Within DFT (PBE), rhombohedral VNaO2 (R-3m) is found to have a volume per atom of 10.4 Å3/atom.

Within DFT (r2SCAN), orthorhombic GaZnIr (Fdd2) is found to have a volume per atom of 13.9 Å3/atom.

Within optB86b-vdW, Sn3Br2Cl4 (Amm2) is found to have a volume per atom of 27.6 Å3/atom.

Within hybrid DFT (HSE06), hexagonal HgIF (P-6m2) is found to have a volume per atom of 27.7 Å3/atom.

UPdAs (P63/mmc) was studied in DFT (r2SCAN), where its volume per atom equals 21.2 Å3/atom.

Within DFT (r2SCAN), tetragonal LiBF4 (I41/a) is found to have a volume per atom of 10.7 Å3/atom. Experimentally, LiBF4 (P3121) has a volume of 12.67 Å³/atom (200 K, diffraction).

monoclinic Cr9Li5O14 (Pm) was studied in r²SCAN+U, where its volume per atom equals 9.6 Å3/atom.

tetragonal AlCd2CuSe4 (I-42m) was studied in r²SCANh, where its volume per atom equals 24.9 Å3/atom.

Within r²SCAN+U, monoclinic NiK3F6 (P21/c) is found to have a volume per atom of 15.8 Å3/atom.

Within DFT (PBE), cubic MnCs2Cl6 (Fm-3m) is found to have a volume per atom of 32.3 Å3/atom.

rhombohedral Zr2Cl (R-3m) was studied in r²SCAN+rVV10, where its volume per atom equals 22.7 Å3/atom.

Within DFT (PBE), BiU2N2 (I4/mmm) is found to have a volume per atom of 19.2 Å3/atom. Experiment gives BiU2N2 (I4/mmm) a volume of 19.37 Å³/atom (diffraction).

Within HSEsol, rhombohedral LaSeBr (R-3m) is found to have a volume per atom of 33.6 Å3/atom.

cubic Au4Cs2Si (F-43m) was studied in DFT (PBE), where its volume per atom equals 31.0 Å3/atom.

hexagonal AlPtSc (P-6m2) was studied in DFT (r2SCAN), where its volume per atom equals 17.7 Å3/atom.

orthorhombic IrCa2O4 (Pbam) was studied in DFT (r2SCAN), where its volume per atom equals 12.4 Å3/atom. Measurements on IrCa2O4 (P-62m) find a volume of 11.70 Å³/atom (diffraction).